Compound & Space group & Case & Method & Remark & Result & experimental value \\
\hline
CeO₈Sr₆ & Fm3̄m, cubic & - & DFT-HSE06 & - & ΔEf -2.90 eV per atom & - \\
Bi₃In₃Zr₁₀ & P6̄2m, hexagonal & - & DFT-r2SCAN & - & bulk modulus K 104 GPa & - \\
SeSi₂ & Cmcm, orthorhombic & - & B3LYP & - & ΔEf -0.20 eV per atom & - \\
MgSb₂Se₄ & R3̄m, rhombohedral & - & r²SCAN+rVV10 & - & average volume per atom 25.5 Å^3/atom & - \\
NiS₆Ti₃ (112̄6) surface & R3̄, rhombohedral & - & DFT-r2SCAN & - & work function Φ 5.17 eV & - \\
SiTe₄Zn₂ & I4̄, tetragonal & - & r²SCAN+rVV10 & - & shear modulus of elasticity 24 GPa; Young modulus 60 GPa & - \\
diamond cubic Si & Fd3̄m, cubic & - & DFT-r2SCAN & - & average volume per atom 20.1 Å^3/atom & volume 20.02 Å³/atom (298 K, diffraction) \\
B₇ReTb₃ & Cmcm, orthorhombic & - & DFT-PBEsol & - & ω_log 27.8 meV; intrinsic London penetration depth 125 nm; clean-limit coherence length 51 nm; relative width of the superconducting gap distribution on the Fermi surface 69 %; λ⟨ω²⟩ 1002 meV² & - \\
Hf₅Sn₂ & Cmcm, orthorhombic & - & r²SCAN+rVV10 & - & ΔEf -0.32 eV per atom & - \\
Al₂As₃In & Cc, monoclinic & - & r²SCAN+rVV10 & - & bulk modulus K 71 GPa & - \\
Fe₃GaSi₂ (103) surface & P4/mmm, tetragonal & nonmagnetic calculation & DFT-r2SCAN & - & work function Φ 4.88 eV & - \\
Ba₂Cu₃O₅ & Cmmm, orthorhombic & - & Boltzmann equation in the hybrid HSE06 & without scattering by spins & ratio of the largest to the smallest principal lattice thermal conductivity at room temperature calculated with the HSE06 hybrid functional 2.14; phonon thermal conductivity κph at room temperature in the direction of poorest heat conduction, calculated with HSE06 3.15 W/(m K); orientationally averaged κph at room temperature from the BTE with HSE06 force constants 4.99 W/(m K) & - \\